Simulation summary

| formula | symmetry | case | method | remark | result | measured |
|---|---|---|---|---|---|---|
| Al1 Ba1 Sr2 | P4mm, tetragonal | - | PBEsol | - | compression modulus 16 GPa | - |
| F1 O1 Tb1 | P4/nmm, tetragonal | in the unit cell of ErOF | HLE17 | - | N(E) within ~0.2 eV of E_F 1.690 states/eV per atom; spin polarization near E_F -100 %; highest spin magnetic moment among all atomic sites 5.643 μB | - |
| Al1 Ga2 N5 Y2 | R3m, rhombohedral | - | r2SCAN+rVV10 | - | electron band mass 0.20 m0 | - |
| Ba1 Ca1 Nb2 O6 | Fm-3m, cubic | under 7.5 GPa | SOGGA | - | cell volume per atom 12.5 A^3/atom | - |
| Pt1 Si1 Zr1 | F-43m, cubic | - | PET-OMat-S (machine-learned potential) | - | cell volume per atom 19.1 A^3/atom | Pt1 Si1 Zr1 (Pnma): volume = 16.17 Å³/atom (295 K, diffraction) |
| In2P2S2Te5Se | P1 | +1% uniaxial strain along [010], other dimensions held | PBEsol | - | min. optical phonon freq. at Γ (imag. as negative) 26.49 cm-1 | - |
| CsKNaAs | P-3m1 | - | MACE-MPA-0 (machine-learned potential) | - | compression modulus 10 GPa | - |
| Al4 S4 Se1 Te1 | Cm, monoclinic | - | r2SCAN+D3(BJ) | - | electron band mass 0.70 m0 | - |
| hawleyite (cadmium sulfide) | - | +2.4% uniaxial deformation along [111], cell otherwise fixed | HSE06 | - | calculated E_g^dir 1.702 eV | unstrained CdS (sphalerite, F-43m): band gap = 2.4 eV |
| SnGeSi6 | R3 | - | vdW-DF | - | N(E) within ~0.2 eV of E_F 0.143 states/eV per atom | - |
| C2 Hf3 | P-3m1, trigonal | - | r2SCAN+SOC | - | N(E) within ~0.2 eV of E_F 0.539 states/eV per atom | - |
| Al7 La2 Mg1 | P-4m2, tetragonal | - | WC | doubtful: it includes the strain energy of another functional's geometry | E_form -0.33 eV per atom | - |
| Cu3AsTe4 | I-42m | +1% uniaxial strain along [100] | r²SCAN | - | lattice parameter c 11.80 Å; theoretical density 6.063 g/cm3; average distance from each atom to its closest neighbor 2.563 Å; d_min(Cu–first shell) 2.540 Å; distance from Cu to its farthest first-shell neighbor 2.565 Å; average transverse strain -0.376 % | - |
| Li1 Sc1 Se2 | P-3m1, trigonal | - | MACE-MPA-0+D3(BJ) (machine-learned potential) | - | min. optical phonon freq. at Γ (imag. as negative) 128.9 cm-1 | - |
| tin disulfide (SnS2) | I-42d, tetragonal | - | DD-RSH-CAM | - | calculated energy band gap 3.48 eV | SnS2 (P-3m1): band gap = 2.2 eV (n-type) |
| Cl1 K1 Li2 Se1 | I4mm, tetragonal | - | HSE06 | - | theoretical density 2.353 g/cm3; average distance from each atom to its closest neighbor 2.664 Å; lattice parameter a 4.185 Å; lattice parameter c 13.49 Å; ⟨d⟩ from the K site to its 20 NNs 3.868 Å | - |
| In2 Pd2 Sc1 | P-3m1, trigonal | - | PET-OMAD-S (machine-learned potential) | without LO-TO splitting | highest optical phonon frequency at Γ 223 cm-1 | - |
| Ge4 P4 Ru1 | P1, triclinic | - | r²SCAN | - | calculated energy band gap 1.27 eV | - |
| Be1 S2 Se3 Zn4 | R3m, rhombohedral | - | SG4 | - | E_form -0.66 eV per atom | - |
| Cu2 Mg1 Sc1 | Fm-3m, cubic | - | r²SCAN | - | N(E) within ~0.2 eV of E_F 0.624 states/eV per atom; mean Fermi speed 5.386 10⁵ m/s; Hill-averaged shear modulus G_H 41.93 GPa; Hill-averaged Young's modulus 108.5 GPa; elastic tensor component C11 124.5 GPa; elastic tensor component C12 69.82 GPa | - |
| vanadium (V) | P6/mmm, hexagonal | - | PET-MAD-S 1.6 (machine-learned potential) | without LO-TO splitting | highest optical phonon frequency at Γ 265 cm-1 | - |
| Hf3 N3 Zr1 | R3m, rhombohedral | - | HSEsol | - | cell volume per atom 13.1 A^3/atom | - |
| Al3 As1 B1 P3 | Pmm2, orthorhombic | +1.5% (001) biaxial strain, out-of-plane dimension fixed | mBEEF | - | total energy per atom referenced to zero strain 5.342 meV atom⁻¹; mean in-plane stress (negative in compression) 3.078 GPa | - |
| In1 O3 Si1 | P-31m, trigonal | - | PBEsol | - | harmonic mean of the directional hole effective masses 0.973 m0; Hill-averaged shear modulus G_H 54.65 GPa; Hill-averaged Young's modulus 143.0 GPa; elastic tensor component C11 237.8 GPa; elastic tensor component C12 96.25 GPa; elastic tensor component C13 75.26 GPa | - |